Computed values

Formula	Symmetry	Case	Theory	Result	experimental value
inverse perovskite InLa3N	-	-	DFT (r2SCAN)	atomic volume 27 Å3/atom	volume = 26.96 Å³/atom (diffraction)
CrNb4Si3	I4/mcm, no. 140	-	DFT (r2SCAN)	theoretical density 6.89 g cm⁻³; decomposition energy ΔE_d (compound minus competing phases) 2 meV per atom; cohesive energy 6.04 eV per atom; DOS(E_F) 0.40 per eV per atom	-
dicalcium nitride hydride	R-3m, no. 166	-	diffusion Monte Carlo on cohesion (with LDA's fixed nodes, against r²SCAN)	DMC correction to the cohesive energy -0.15 eV per atom	-
AsPSnZn	Cc, no. 9	(111) surface plane	r²SCAN+rVV10	surface energy per unit area 1.0 J m⁻²	-
CSnTi3	Cmcm, no. 63	-	DFT (r2SCAN)	modulus of elasticity in shear 86 GPa; elastic modulus (E) 214 GPa	-
BLaPtRh3	P6/mmm, no. 191	(10-10) surface plane	DFT (r2SCAN)	surface energy per unit area 1.7 J m⁻²	-
O5Sc2Ti	Cmc21, no. 36	-	DFT (r2SCAN)	E_f -3.7 eV per atom	-
B2MnNb2	P4/mbm, no. 127	-	DFT (r2SCAN)	atomic volume 12 Å3/atom	-